DFT results

Q: What does rVV10 give for C₂₀H₁₈F₂N₂O₄ in #2 (at 1 GPa) (remark: without LO-TO splitting)?
A: The highest optical phonon frequency at Γ is 3178 cm^-1.

Task: estimate the PET-OMat-S (machine-learned potential) result for Mn₃Fe₃PtCo in #99 (remark: without LO-TO splitting).
Answer: highest optical phonon frequency at Γ 270 cm^-1

Q: What does MACE-MPA-0 (machine-learned potential) give for ZrRhAgSn in #216 (remark: without LO-TO splitting)?
A: The highest optical phonon frequency at Γ is 166 cm^-1.

Q: What does WC give for a freestanding sheet of NbS₂ (+2% uniaxial strain in its plane, at right angles to a shortest lattice vector) (remark: without LO-TO splitting)?
A: The highest optical phonon frequency at Γ is 396 cm^-1.

Task: estimate the PET-OMat-S (machine-learned potential) result for Ta3NbC4 in Fmm2 (remark: without LO-TO splitting).
Answer: highest optical phonon frequency at Γ 574 cm^-1

Task: estimate the PET-MAD-S 1.6 (machine-learned potential) result for Mg₅Ag₆Pb in #71 (remark: without LO-TO splitting).
Answer: highest optical phonon frequency at Γ 262 cm^-1

Q: What does MACE-MPA-0 (machine-learned potential) give for Nb₂CuAl₃ in #166 (remark: without LO-TO splitting)?
A: The highest optical phonon frequency at Γ is 507 cm^-1.

Q: What does SevenNet-l3i5 (machine-learned potential) give for Sr₂UMnO₆ in #225 (remark: without LO-TO splitting)?
A: The highest optical phonon frequency at Γ is 738 cm^-1.

Task: estimate the SevenNet-0 (machine-learned potential) result for Mn₄PtNi₅ in #12 (remark: without LO-TO splitting).
Answer: highest optical phonon frequency at Γ 254 cm^-1

Task: estimate the PET-OMat-S+D3(BJ) (machine-learned potential) result for C7H12Cl6N6O6 in C2 (at 2 GPa) (remark: without LO-TO splitting).
Answer: highest optical phonon frequency at Γ 3660 cm^-1

Task: estimate the PET-OMAD-S (machine-learned potential) result for Tl₄CdHgS₄ in #10 (remark: without LO-TO splitting).
Answer: highest optical phonon frequency at Γ 359 cm^-1

Task: estimate the PET-OMAD-S (machine-learned potential) result for Pb₃SnS₂Se₂ in #25 (remark: without LO-TO splitting).
Answer: highest optical phonon frequency at Γ 189 cm^-1

Task: estimate the DFT-PBEsol result for ordered Ga₀.₂Al₀.₈Sb in #119 (remark: without LO-TO splitting).
Answer: highest optical phonon frequency at Γ 335 cm^-1

Q: What does r2SCAN+D3(BJ) give for CO2 in P42/mnm (at 2 GPa) (remark: without LO-TO splitting)?
A: The highest optical phonon frequency at Γ is 2375 cm^-1.
When CO2 (alpha-CO2 (cubic), Pa-3) is measured, the highest zone-centre phonon is 2344 cm⁻¹ (film, 65 K, infrared transmission spectroscopy).

Task: estimate the EAM (force field) result for PtPd4Cu3 in Pmmm (remark: without LO-TO splitting).
Answer: highest optical phonon frequency at Γ 232 cm^-1

Task: estimate the rVV10 result for ZrV4Se10 in P-3m1 (remark: without LO-TO splitting).
Answer: highest optical phonon frequency at Γ 283 cm^-1